PBEsol run on cubic ZnTe (F-43m) finished: polycrystalline longitudinal sound velocity = 3.818 km/s, polycrystalline transverse sound velocity = 2.053 km/s, Debye temperature (elastic) = 224.8 K [experiment: longitudinal speed of sound = 3.8 km/s (298 K), Debye temperature = 223 K (zincblende, from elastic constants, low-temperature limit)]
PET-OMAD-S (machine-learned potential) run on CsCl-type LuZn finished: polycrystalline longitudinal sound velocity = 3.521 km/s, polycrystalline transverse sound velocity = 1.933 km/s, Debye temperature (elastic) = 236.0 K
PET-OMAD-S (machine-learned potential) run on cubic LiCu2Si (Fm-3m) finished: polycrystalline longitudinal sound velocity = 5.456 km/s, polycrystalline transverse sound velocity = 2.915 km/s, Debye temperature (elastic) = 430.0 K
PBEsol run on cubic TiNb3H8 (Pm-3m) finished: polycrystalline longitudinal sound velocity = 6.747 km/s, polycrystalline transverse sound velocity = 3.488 km/s, Debye temperature (elastic) = 594.0 K
PBEsol run on cubic Nb4Fe4Sb3As (P-43m) finished: polycrystalline longitudinal sound velocity = 5.965 km/s, polycrystalline transverse sound velocity = 3.226 km/s, Debye temperature (elastic) = 421.0 K
PBEsol run on KF (Fm-3m) finished: polycrystalline longitudinal sound velocity = 4.751 km/s, polycrystalline transverse sound velocity = 2.659 km/s, Debye temperature (elastic) = 333.0 K [experiment: longitudinal speed of sound = 4.64 km/s (at 298 K), transverse speed of sound = 2.548 km/s (NaCl structure, polycrystal, derived from elastic constants and density, VRH average), Debye temperature = 335 K (from measurements near half the Debye temperature)]
PBEsol run on inverse perovskite Sc3InC finished: polycrystalline longitudinal sound velocity = 6.845 km/s, polycrystalline transverse sound velocity = 4.298 km/s, Debye temperature (elastic) = 534.7 K
PBE run on cubic K4ICl3 (Pm-3m) finished: polycrystalline longitudinal sound velocity = 3.321 km/s, polycrystalline transverse sound velocity = 1.879 km/s, Debye temperature (elastic) = 187.5 K
PET-OMAD-S (machine-learned potential) run on zinc-blende ZnO, at 1.5 GPa finished: polycrystalline longitudinal sound velocity = 5.866 km/s, polycrystalline transverse sound velocity = 2.536 km/s, Debye temperature (elastic) = 376.0 K [experiment: ZnO (P63mc) at ambient pressure: transverse speed of sound = 2945 m/s (single crystal, thickness shear mode), Debye temperature = 416 K; ZnO (zincite, P63mc) at ambient pressure: longitudinal speed of sound = 6.4 km/s]
PBEsol run on 2H-AlN, +2% biaxial strain in the (0001) plane finished: polycrystalline longitudinal sound velocity = 10.26 km/s, polycrystalline transverse sound velocity = 6.062 km/s, Debye temperature (elastic) = 906.3 K [experiment: unstrained AlN (P63mc): longitudinal speed of sound = 10570 m/s, or 10.57 km/s; unstrained AlN (wurtzite, P63mc): transverse speed of sound = 6333 m/s, Debye temperature = 950 K (0 K, calorimetric)]
PBEsol run on cubic PdAuCu6 (Fm-3m) finished: polycrystalline longitudinal sound velocity = 4.796 km/s, polycrystalline transverse sound velocity = 2.399 km/s, Debye temperature (elastic) = 345.1 K
PBEsol run on cubic HfNb3C4 (Pm-3m) finished: polycrystalline longitudinal sound velocity = 7.956 km/s, polycrystalline transverse sound velocity = 4.786 km/s, Debye temperature (elastic) = 702.9 K
PET-OMAD-S (machine-learned potential) run on B1 AgCl finished: polycrystalline longitudinal sound velocity = 3.297 km/s, polycrystalline transverse sound velocity = 1.163 km/s, Debye temperature (elastic) = 144.6 K [experiment: longitudinal speed of sound = 3.114 km/s (rock salt, 295 K, Hill average of single-crystal elastic constants, ultrasonic pulse), transverse speed of sound = 1.206 km/s (rock salt, 300 K, Hill average of single-crystal constants, ultrasonic pulse), Debye temperature = 183 K]
PET-OMAD-S (machine-learned potential) run on B3 BeSe, at 8 GPa finished: polycrystalline longitudinal sound velocity = 6.221 km/s, polycrystalline transverse sound velocity = 3.460 km/s, Debye temperature (elastic) = 460.4 K
PBEsol run on orthorhombic B3SbAs2 (Imm2) finished: polycrystalline longitudinal sound velocity = 6.981 km/s, polycrystalline transverse sound velocity = 4.429 km/s, Debye temperature (elastic) = 588.3 K
PBEsol run on half-Heusler LuPtSb finished: polycrystalline longitudinal sound velocity = 3.946 km/s, polycrystalline transverse sound velocity = 2.128 km/s, Debye temperature (elastic) = 250.9 K